When rock-salt SnSe (space group Fm-3m) (-4.5% uniaxial strain along [111]) is calculated with DFT-LDA, the calculated band gap is 0.00 eV. As measured, unstrained SnSe (orthorhombic (GeS-type, Pnma)) has a band gap of 0.89 eV (single crystal, 300 K, optical absorption).